Simulation summary

When LiSbO2 (C2/c) is calculated with derived from HSE06, and from the Bethe-Salpeter equation (on r²SCAN's bands, from G0W0's gap), with any spin-orbit correction, the excitation energy of the lowest optically active exciton, including any spin-orbit correction is 4.18 eV. We ran DFT-r2SCAN on Rb3ReO5 (P-1) and found that its volume is 21 Å^3/atom. We ran r²SCAN, Reuss's bound at 300 K on Zn2SiO4 phase II and found that its BR (300 K, r2SCAN) is 147.3 GPa. We ran r²SCAN+rVV10 on OF2 (Imm2) and found that its magnetic moment is 0.0 Bohr magnetons per atom. We ran r²SCAN+rVV10 on α-Mg2C3 and found that its magnetic moment is 0.0 Bohr magnetons per atom. Measurements on LaNbO4 (C2/c) find a volume of 13.95 Å³/atom (diffraction). We ran DFT-r2SCAN on LaNbO4 (Cmc2_1) and found that its volume is 14 Å^3/atom. When Zr4TeO11 (P-1) is calculated with DFT-HSE06, the heat of formation is -2.9 eV per atom. When Y2ScN2Cl (P6_3/mmc) is calculated with DFT-r2SCAN, the transport spin polarization (negative if minority spins dominate) is 0.00 %, the lowest intraband plasma frequency over all polarization directions is 1.66 eV, the ωp (maximum over directions) is 3.13 eV, the resistivity × mean free path (ρλ) is 26.5 10⁻¹⁶ Ω m², the best-axis resistivity scaling figure of merit ρ0 × λ is 20.9 10⁻¹⁶ Ω m² and the ρ0λ along the worst transport axis is 58.4 10⁻¹⁶ Ω m².